Within PET-OMat-S (machine-learned potential), Cd5HgS2Se4 in P3m1 is found to have a V/N of 28.8 Å³ per atom. Within PBE+U, SnCrKO4 in No. 9 is found to have a maximum local spin moment of 2.860 μ_B. MoSSe in No. 187 (pressurized to 1 GPa) was studied in GFN1-xTB (tight binding) (remark: doubtful: it relaxed to a cell whose proportions differ from the given one's by over 8%), where its calculated band gap equals 0.58 eV. In experiments on MoSSe (Janus 1H monolayer, P3m1), the optical gap is 1.75 eV (monolayer, 77 K, photoluminescence). AlN was studied in DFT-PBE, where its θ_D from elastic constants equals 924.4 K. In experiments on it, the Debye temperature is 950 K. Within PET-MAD-S 1.6 (machine-learned potential), a nanosheet of NbSe2 (biaxially strained in plane by +0.5%) is found to have a strain-induced change in total energy of 0.518 meV atom⁻¹ and an average in-plane stress (tensile positive) of 0.466 N/m. Within DFT-PBE, Sn2GeSi in No. 160 is found to have a density of states within about 0.2 eV of the Fermi energy of 0.189 states/eV per atom and an avg. Fermi velocity v_F of 4.727 10⁵ m/s. TlI in Cmcm was studied in rev-vdW-DF2, where its isotropic shear modulus μ (Hill approximation) equals 7.21 GPa, its Hill Young's modulus E_H equals 18.74 GPa and its Poisson's ratio (Voigt–Reuss–Hill average) equals 0.300. V2YRbO6 in No. 123 was studied in PET-OMat-S (machine-learned potential), where its stiffness matrix element C44 equals 82.76 GPa. Within DFT-PBE, Al3As2Sb in No. 44 (+2.25% shear deformation between [100] and [001]) is found to have a mean NN distance of 2.513 Å, a min. As–1NN distance of 2.487 Å and a maximum first-shell bond length around arsenic of 2.524 Å. FePt3 in No. 65 ((001) in-plane biaxial strain of +3%) was studied in MEAM (force field), where its strain-induced change in total energy equals 25.23 meV atom⁻¹ and its average in-plane stress (tensile positive) equals 9.230 GPa. Within PET-OMat-S (machine-learned potential), Fe2PtNi9 in P4/mmm (-2% uniaxial strain along [100]) is found to have a V/N of 11.3 Å³ per atom. AlInO3 in No. 161 ((0001) in-plane biaxial strain of +4.5%) was studied in LAK, where its calculated band gap equals 2.53 eV. ZrHfCSe in No. 160 ((0001) in-plane biaxial strain of +1.2%) was studied in DFT-PBEsol, where its lattice parameter along the a axis equals 3.475 Å, its c-axis length equals 18.55 Å, its calculated density equals 9.262 g/cm^3, its mean NN distance equals 2.423 Å, its min. Se–1NN distance equals 2.772 Å and its maximum first-shell bond length around selenium equals 2.807 Å. Within rSCAN, SnHfO4 in No. 13 is found to have an electron effective mass of 0.44 mₑ. Within DFT-PBE, ZrNa3F8 in No. 63 is found to have a lattice parameter along the a axis of 7.538 Å, a lattice constant b of 14.46 Å, a c-axis length of 7.119 Å, a calculated density of 2.672 g/cm^3 and a mean NN distance of 2.088 Å. Nb3YC3 in No. 187 ((0001) in-plane biaxial strain of -1.5%) was studied in DFT-PBE, where its V/N equals 16.0 Å³ per atom. Within DFT-PBE, WSnO5 in No. 31 (ε_[001] = +1.6%, uniaxial) is found to have a V/N of 14.6 Å³ per atom. Sc2YN3 in No. 164 was studied in MACE-MPA-0 (machine-learned potential), where its ΔE_f equals -1.84 eV atom⁻¹. Within optB86b-vdW, Hf2SSe2Te in P3m1 (at 1.5 GPa) is found to have a density of states within about 0.2 eV of the Fermi energy of 0.210 states/eV per atom. Within HSE06@PBE, Ga3B3N5As in Cm is found to have a calculated band gap of 1.52 eV. Within DFT-PBEsol, Lu2CoIn3 in P63/mmc is found to have a lattice parameter along the a axis of 5.748 Å, a c-axis length of 8.648 Å, a calculated density of 10.11 g/cm^3, a mean NN distance of 2.852 Å, a min. In–1NN distance of 2.714 Å and a maximum first-shell bond length around indium of 3.331 Å. Within r²SCAN+rVV10, MoSeTe in No. 186 is found to have a hole effective mass (harmonic mean over directions) of 1.089 mₑ, an isotropic shear modulus μ (Hill approximation) of 32.80 GPa, a Hill Young's modulus E_H of 79.29 GPa, a stiffness matrix element C11 of 154.9 GPa and a stiffness matrix element C12 of 37.29 GPa. ZrTaC2 in P4/mmm (+6.75% shear strain between [001] and [110]) was studied in DFT-PBEsol, where its density of states within about 0.2 eV of the Fermi energy equals 0.283 states/eV per atom, its avg. Fermi velocity v_F equals 7.373 10⁵ m/s, its strain-induced change in total energy equals 29.51 meV atom⁻¹ and its shear stress equals 12.14 GPa. GaInSe2 in No. 187 was studied in DFT-HSE06, where its calculated band gap equals 1.29 eV. Within DFT-PBE, SnAu6Ge in No. 25 ((001) in-plane biaxial strain of -2.4%) is found to have a density of states within about 0.2 eV of the Fermi energy of 0.311 states/eV per atom, a strain-induced change in total energy of 4.988 meV atom⁻¹ and an average in-plane stress (tensile positive) of -1.599 GPa. GaAlIn2O6 in No. 146 ((0001) in-plane biaxial strain of -1%) was studied in DFT-PBE, where its lattice parameter along the a axis equals 5.212 Å, its c-axis length equals 13.90 Å, its calculated density equals 6.433 g/cm^3, its mean NN distance equals 1.966 Å, its min. In–1NN distance equals 2.122 Å and its maximum first-shell bond length around indium equals 2.283 Å. cubic perovskite HfPbO3 (relaxed from Pmmm) was studied in DFT-PBE, where its ΔE relative to Pm-3m equals 0.00 meV atom⁻¹. Within DFT-r2SCAN, 2H-SiC in No. 186 (wurtzite starting geometry) (remark: doubtful: it includes the strain energy of another functional's geometry) is found to have a ΔE_f of -0.36 eV atom⁻¹. In the lab, SiC (3C, F-43m) shows a formation enthalpy of -66.9 kJ/mol (300 K). Within DFT (LDA), SnCdSeTe in No. 25 (using the CdZnSeTe cell parameters) is found to have a density of states within about 0.2 eV of the Fermi energy of 0.304 states/eV per atom and an avg. Fermi velocity v_F of 4.501 10⁵ m/s. Within DFT-PBE, GaIn3P4 in No. 215 (using the In3GaAs4 cell parameters) is found to have a calculated band gap of 0.00 eV. Measurements on In0.75Ga0.25P (P63mc) find a band gap of 1.6 eV (nanostructure, 10 K, photoluminescence assigned to band-to-band emission). Within DFT-PBE, PbCu2Ag in No. 216 is found to have a ΔE_f of 0.28 eV atom⁻¹. GeSiO4 in No. 82 (using the SnSiO4 cell parameters) was studied in DFT-PBEsol, where its electron effective mass equals 0.57 mₑ.